Simulation summary

Q: What does HSE06@PBE give for a neutral O vacancy (VO) (site 2 of 8) in Ge2SnSiO8 [P1] (supercell of 36 atoms)?
A: The calculated maximum gap around the Fermi energy is 4.741 eV and the calculated E_LUMO − E_HOMO is 4.741 eV.

Q: What does HSE03 give for a free-standing 2D crystal of BiSbSeTe2 [P2/m] (1L nanosheet)?
A: The IP is 5.40 eV.

Task: estimate the rev-vdW-DF2 result for ScGe2SbS5 [P3m1] (remark: doubtful).
Answer: conduction-band effective mass 0.77 m₀

When TiO2 (P42/mnm) is measured, the ionisation energy is 8.2 eV ((110) face).
Task: estimate the r2SCAN result for a rutile TiO2(100) slab (9.2 Å thick film).
Answer: IP 8.08 eV